DFT results

## tetragonal sodium gadolinium tetrafluoride (I4₁/amd, No. 141)
PBE results
V/N: 14.2 A^3/atom

## trigonal Cs₂LiRhCl₆ (P3̄m1, No. 164)
r2SCAN+rVV10 results
V/N: 26.0 A^3/atom

## monoclinic FeTiO(PO₄) (C2/c, No. 15)
r2SCAN+U results
V/N: 11.6 A^3/atom

## monoclinic TlV₃O₈ (P2₁/m, No. 11)
r2SCAN results
V/N: 13.7 A^3/atom
measured: volume 13.55 Å³/atom (diffraction)

## monoclinic Nb₅VN₁₀ (Cm, No. 8)
r2SCAN results
V/N: 12.5 A^3/atom

## monoclinic LiGe₂N₃ (Cc, No. 9)
r2SCAN results
V/N: 10.9 A^3/atom

## orthorhombic Ce₃B₂N₄ (Immm, No. 71)
r2SCAN results
V/N: 13.0 A^3/atom
measured: volume 13.40 Å³/atom (diffraction)

## tetragonal K₂CoPtF₆ (P4/m, No. 83)
r2SCAN+U results
V/N: 14.7 A^3/atom

## orthorhombic KHg(CN)₂I (Cmcm, No. 63)
r2SCAN+rVV10 results
V/N: 23.9 A^3/atom

## rhombohedral Ge₃As₃Te₂ (R3̄m, No. 166)
r2SCAN+rVV10 results
V/N: 25.3 A^3/atom

## beta-diarsenic tritelluride (R3̄m, No. 166)
r2SCAN+D4 results
V/N: 28.5 A^3/atom
measured: As2Te3 (C2/m): volume 28.47 Å³/atom (diffraction)

## orthorhombic K₂Ag₄O₃ (Imma, No. 74)
r2SCAN results
V/N: 20.9 A^3/atom

## VFeNi2 (P4/mmm)
r2SCAN results
V/N: 11.3 A^3/atom

## cubic Cs₂YMn(CN)₆ (Fm3̄m, No. 225)
r2SCAN results
V/N: 19.6 A^3/atom

## Mn3AsS2 (Cmcm)
r2SCAN results
V/N: 17.3 A^3/atom

## trigonal Mg₁₁Bi₈ (P3̄m1, No. 164)
PBE results
V/N: 29.8 A^3/atom

## LiBeP (P63mc)
LAK results
V/N: 12.0 A^3/atom
measured: LiBeP (P4/nmm): volume 13.15 Å³/atom (diffraction)

## Al(HF2)F2 (C2/m)
r2SCAN results
V/N: 10.8 A^3/atom

## La2PdSe4 (I-42d)
r2SCAN+rVV10 results
V/N: 25.6 A^3/atom

## orthorhombic NaGaTi₂O₆ (Amm2, No. 38), no spin
r2SCAN results
V/N: 12.1 A^3/atom

## tetragonal KCoFeO₄ (I4̄, No. 82)
r2SCAN results
V/N: 17.2 A^3/atom

## orthorhombic YOsGa (Pnma, No. 62)
r2SCAN results
V/N: 19.0 A^3/atom

## cubic NpRu₂Si (Fm3̄m, No. 225)
r2SCAN results
V/N: 16.0 A^3/atom

## RbTaO3 (P4mm)
r2SCAN results
V/N: 16.2 A^3/atom
measured: RbTaO3 (C2/m): volume 16.53 Å³/atom (diffraction)

## tetragonal PaRu₂OsB (P4/mmm, No. 123)
r2SCAN results
V/N: 14.7 A^3/atom

## rhombohedral Sr₂FeHfO₆ (R3̄, No. 148)
r2SCAN+U results
V/N: 12.6 A^3/atom

## CoF3 (C2)
r2SCAN+U results
V/N: 13.5 A^3/atom
measured: CoF3 (R-3c): volume 12.09 Å³/atom (diffraction)

## rhombohedral Ni₃Hg₂S₂ (R3̄m, No. 166)
r2SCAN results
V/N: 16.6 A^3/atom

## hexagonal Ti₂Fe₅ (P6/mmm, No. 191)
r2SCAN results
V/N: 13.2 A^3/atom

## tetragonal KFe₂Ni₄Se₂ (P4/mmm, No. 123)
PBE results
V/N: 16.2 A^3/atom

## tetragonal BaLaMgTaO₆ (I4̄, No. 82)
HSE06 results
V/N: 13.1 A^3/atom

## CsAu3S2 (P63/mmc)
r2SCAN results
V/N: 35.0 A^3/atom
measured: CsAu3S2 (P-3m1): volume 28.11 Å³/atom (diffraction)